Calculated properties

Calculations on Sr4Sb2O [I4/mmm] with HSE yield a calculated band gap of 1.87 eV.
Calculations on Hf2TiO6 [P42/mnm] with HSE yield a calculated band gap of 4.31 eV.
Calculations on Rh2AgZn3 [Cmmm] with r²SCAN yield a calculated band gap of 0.00 eV.
With HSE, we obtain for BeHg3Se4 [I-42m] a calculated band gap of 0.80 eV.
Calculations on LiAgAl2Se4 [I-4] with HSE yield a calculated band gap of 3.13 eV.
With G0W0 with spin-orbit coupling, we obtain for Bi2SrO6 [P-31m] a calculated band gap of 3.15 eV. When it is measured, the optical gap is 1.93 eV (diffuse reflectance).
Calculations on Si2H2S3 [P-421c] with DD-RSH-CAM yield a calculated band gap of 5.34 eV.
Calculations on Cr3Al2CuS8 [R3m] with HSE yield a calculated band gap of 2.08 eV.
Calculations on Pd2SeI2 [I41/amd] (start: r²SCAN) with GW (G₀W₀@r2SCAN) yield a calculated band gap of 1.50 eV.
With DD-r2SCANH with spin-orbit coupling, we obtain for Sr2ZnMoO6 [I4/m] a calculated band gap of 4.25 eV. Experiment gives it a band gap of 2.7 eV (powder, diffuse reflectance).
Calculations on Mn3Ga [I4/mmm] with r²SCAN yield a calculated band gap of 0.00 eV. Experiment gives it a band gap of 0 eV (tetragonal DO22, a metal, no gap).
Calculations on Ca2Sb2O7 [Imma] with HSE yield a calculated band gap of 3.78 eV. When it is measured, the optical gap is 4.5 eV (from a Tauc plot, at an unstated temperature, by diffuse reflectance, on a powder).
Calculations on silver hexathiohypodiphosphate [P212121] with HSE yield a calculated band gap of 2.66 eV.
With GW (G₀W₀@HSE06), we obtain for Ga2Cd2Se5 [P21] a calculated band gap of 2.70 eV.
Calculations on zircon-type LuVO4 [I41/amd] with HSEsol yield a calculated band gap of 4.58 eV. In the lab, it shows a band gap of 3.87 eV (luminescence excitation spectra).
Calculations on LiTcO4·3H2O [P63mc] with HSE yield a calculated band gap of 5.05 eV.